DFT results

## orthorhombic ordered Ba0.5Sr0.5Zn2 in Imm2
r²SCAN+D3(BJ)+SOC results
volume per atom: 23.9 Å3/atom

## monoclinic Mg1 Pb2 S4 Sn1 in P2/m, [100] axis strained uniaxially by -1.2%
r2SCAN meta-GGA results
volume per atom: 23.8 Å3/atom

## tetragonal Ge1 Zr2 in I4/mcm
MACE-MPA-0 (machine-learned potential) results
volume per atom: 20.1 Å3/atom

## tetragonal Au1 Ga1 Te2 in I-42d
rev-vdW-DF2 results
volume per atom: 30.5 Å3/atom

## HfAuIn in F-43m
r2SCAN meta-GGA results
volume per atom: 22.1 Å3/atom

## monoclinic Be1 Hg1 S2 in Cm, under biaxial strain of +0.75% in the (001) plane
DFT (PBEsol) results
volume per atom: 19.0 Å3/atom

## tetragonal Lu1 Sc4 in I4/mmm
PET-OMat-S (machine-learned potential) results
volume per atom: 25.6 Å3/atom

## orthorhombic C2 Mo1 Si1 in Pmn2_1
MACE-MPA-0 (machine-learned potential) results
volume per atom: 11.6 Å3/atom

## monoclinic Ag2 In1 Mn1 O4 in C2/m
DFT (PBEsol) results
volume per atom: 13.3 Å3/atom

## Mg2Pb4S5Se in Pmm2
Hartree-Fock results
volume per atom: 28.7 Å3/atom

## orthorhombic Ni1 Ru1 W2 in Pmm2
HSE06 hybrid DFT results
volume per atom: 13.8 Å3/atom

## La2Pt4ZnAg3 in C222
HSE06 hybrid DFT results
volume per atom: 20.6 Å3/atom

## tetragonal Cu1 Sb3 Zr2 in P-4m2
HSE06 hybrid DFT results
volume per atom: 21.9 Å3/atom
experiment: volume = 22.51 Å³/atom (diffraction)

## hexagonal titanium in P6/mmm, [1-100] axis strained uniaxially by -2.4%
SG4 results
volume per atom: 16.3 Å3/atom
experiment: unstrained Ti (P63/mmc): volume = 17.64 Å³/atom (diffraction)

## CuAu-ordered CuInS2 in P-4m2
DFT-LDA results
volume per atom: 20.1 Å3/atom
experiment: CuInS2 (I-42d): volume = 21.04 Å³/atom (diffraction)

## tetragonal Cl5 F1 Pb2 in I4mm
r2SCAN meta-GGA results
volume per atom: 35.1 Å3/atom